{"formula": "GeBi2Te4", "sg": "I-4m2", "expt.": "GeBi2Te4 (R-3m): volume = 29.61 Å³/atom (diffraction)", "xc": "r2SCAN+rVV10", "volume per atom [Å3/atom]": 33.1}